{"formula": "ordered Ge0.75Si0.25S2", "sg": "P-4m2, no. 115", "xc": "r2SCAN+rVV10", "cell volume per atom [Å³/atom]": 21.9}
{"formula": "Sc2SnSe4", "sg": "Pnma", "xc": "r2SCAN+rVV10", "cell volume per atom [Å³/atom]": 25.0}
{"formula": "calcite-type aluminum orthoborate", "xc": "HSE06+D3", "cell volume per atom [Å³/atom]": 7.8, "experiment": "volume 7.91 Å³/atom (diffraction)"}
{"formula": "C6Nb5Sc", "sg": "P4/mmm, no. 123", "xc": "r2SCAN meta-GGA", "cell volume per atom [Å³/atom]": 11.4}
{"formula": "ordered ZnHf0.5Ti0.5N2", "sg": "Pc, no. 7", "xc": "r2SCAN meta-GGA", "cell volume per atom [Å³/atom]": 11.4}
{"formula": "O6Re2Si", "sg": "P-31m, no. 162", "xc": "r2SCAN meta-GGA", "cell volume per atom [Å³/atom]": 9.2}
{"formula": "MoO3 (molybdenum trioxide)", "sg": "P6_3, no. 173", "xc": "r2SCAN+U", "cell volume per atom [Å³/atom]": 12.2, "experiment": "MoO3 (Pnma): volume 12.68 Å³/atom (293 K, diffraction)"}
{"formula": "F3NO2Ti3", "sg": "Cmmm, no. 65", "xc": "r2SCAN meta-GGA", "cell volume per atom [Å³/atom]": 10.7}